Computed values

Formula & measured & Method & Lowest zone-center optical phonon frequency (negative if imaginary) [cm-1] & Isotropic average of the lattice thermal conductivity tensor at 300 K [W m⁻¹ K⁻¹] & κ$_{L}$ along the c axis at 300 K [W m⁻¹ K⁻¹] & Directionally averaged lattice thermal conductivity at 300 K without isotope scattering [W m⁻¹ K⁻¹] \\
\hline
TlSe-type TlInTe$_{2}$ & thermal conductivity 0.46 W/(m K) (303 K, lattice part), thermal conductivity 0.5 W/(m K) (295 K) & PBEsol & 23.58 & 0.483 & 0.883 & 0.485 \\